Calculated properties

## cubic lanthanum aluminate (No. 221)
DFT (PBE) results
density: 6.418 g/cm³
mean distance to the nearest neighbour: 2.063 Å
lattice constant a: 3.811 Å
mean distance from the La site to its 12 nearest neighbours: 2.695 Å
expt.: a = 3.818 Å (ideal cubic perovskite); LaAlO3 (rhombohedral perovskite, R-3c): density 6.51 g/cm³

## cubic perovskite sodium tantalate, +2% biaxial strain in the (001) plane
DFT-LDA results
density: 6.689 g/cm³
mean distance to the nearest neighbour: 2.140 Å
shortest distance from Na to its first shell of neighbours: 2.795 Å
longest distance from Na to its first shell of neighbours: 2.831 Å
strain normal to the (001) plane: -0.572 %
expt.: unstrained NaTaO3 (perovskite type, Pnma): density 7.119 g/cm³ (X-ray cell volume)

## β-germanium nitride
DFT (PBEsol) results
density: 5.258 g/cm³
mean distance to the nearest neighbour: 1.836 Å
lattice constant a: 8.051 Å
lattice constant c: 3.082 Å
mean distance from the Ge site to its 4 nearest neighbours: 1.840 Å
expt.: a = 8.038, c = 3.074 Å (powder); Ge3N4 (rhombohedral, R-3): density 5.29 g/cm³ (X-ray)

## Ta2Nb2VC5 (No. 44)
DFT (PBE) results
density: 10.07 g/cm³
mean distance to the nearest neighbour: 2.190 Å
lattice constant a: 3.132 Å
lattice constant b: 4.439 Å
lattice constant c: 15.63 Å
mean distance from the V site to its 6 nearest neighbours: 2.183 Å

## Cs2Y2S3O (No. 6)
DFT (r2SCAN) results
density: 4.284 g/cm³
mean distance to the nearest neighbour: 2.724 Å
lattice constant a: 6.825 Å
lattice constant b: 3.930 Å
lattice constant c: 8.359 Å
β of the conventional cell: 106.1 °

## WMoS3O (No. 1)
DFT (r2SCAN) results
density: 6.777 g/cm³
mean distance to the nearest neighbour: 2.202 Å
lattice constant a: 6.111 Å
lattice constant b: 6.175 Å
lattice constant c: 6.560 Å

## Li4Cu2AgAl (No. 166)
DFT (PBEsol) results
density: 4.454 g/cm³
mean distance to the nearest neighbour: 2.547 Å
lattice constant a: 4.240 Å
lattice constant c: 20.81 Å
mean distance from the Cu site to its 14 nearest neighbours: 2.775 Å

## Pb2HfSnO6 (No. 25)
DFT (PBE) results
density: 9.274 g/cm³
mean distance to the nearest neighbour: 2.150 Å
lattice constant a: 4.152 Å
lattice constant b: 8.250 Å
lattice constant c: 4.222 Å
mean distance from the Hf site to its 5 nearest neighbours: 2.073 Å

## V6CuNi (Pm-3)
DFT (PBE) results
density: 6.902 g/cm³
mean distance to the nearest neighbour: 2.392 Å
lattice constant a: 4.687 Å
mean distance from the Cu site to its 12 nearest neighbours: 2.626 Å

## Ba2TiO4 (I4/mmm)
DFT (PBEsol) results
density: 6.047 g/cm³
mean distance to the nearest neighbour: 2.203 Å
lattice constant a: 3.996 Å
lattice constant c: 13.30 Å
mean distance from the Ti site to its 6 nearest neighbours: 1.990 Å
expt.: Ba2TiO4 (P21/c): density 5.3 g/cm³ (pycnometric)

## Cu3Au-type Ni3In
DFT (PBEsol) results
density: 9.672 g/cm³
mean distance to the nearest neighbour: 2.604 Å
lattice constant a: 3.683 Å
mean distance from the Ni site to its 12 nearest neighbours: 2.604 Å
expt.: a = 3.75 Å (powder)

## RuNiAl2 (No. 225)
DFT (PBE) results
density: 6.922 g/cm³
mean distance to the nearest neighbour: 2.554 Å
lattice constant a: 5.897 Å
mean distance from the Ni site to its 8 nearest neighbours: 2.554 Å

## AlSb (F-43m), +3% biaxial strain in the (110) plane
DFT (PBE) results
density: 3.923 g/cm³
mean distance to the nearest neighbour: 2.716 Å
shortest distance from Al to its first shell of neighbours: 2.716 Å
longest distance from Al to its first shell of neighbours: 2.756 Å
strain normal to the (110) plane: -1.545 %
expt.: unstrained AlSb (cubic, F-43m): density 4.26 g/cm³ (298 K)

## wurtzite mercury selenide
DFT (PBEsol) results
density: 8.018 g/cm³
mean distance to the nearest neighbour: 2.657 Å
lattice constant a: 4.341 Å
lattice constant c: 7.095 Å
mean distance from the Hg site to its 4 nearest neighbours: 2.659 Å
expt.: HgSe (F-43m): density 8.25 g/cm³ (300 K)

## MnNbBi2 (No. 164)
DFT (PBE) results
density: 9.890 g/cm³
mean distance to the nearest neighbour: 2.853 Å
lattice constant a: 4.151 Å
lattice constant c: 6.365 Å
mean distance from the Bi site to its 6 nearest neighbours: 2.878 Å

## L10 IrV
DFT (PBEsol) results
density: 14.99 g/cm³
mean distance to the nearest neighbour: 2.647 Å
lattice constant a: 2.722 Å
lattice constant c: 3.634 Å
mean distance from the V site to its 12 nearest neighbours: 2.672 Å
expt.: a = 2.748, c = 3.651 Å (diffraction)